First-principles data

Q: What does HSE06 give for Mg2ScPd2 (C2/m)?
A: The cell volume per atom is 18 Å3/atom.

Task: estimate the MACE-MPA-0 (machine-learned potential) result for Ag2ZnSiS2Se2 (C2).
Answer: cell volume per atom 23 Å3/atom

Q: What does HSEsol give for Cu3As (Pm-3m)?
A: The cell volume per atom is 23 Å3/atom.
Experimentally, Cu3As (P-3c1) has a volume of 13.48 Å³/atom (diffraction).

Task: estimate the PET-OMat-S (machine-learned potential) result for NbRuCo2 (P4/mmm).
Answer: cell volume per atom 13 Å3/atom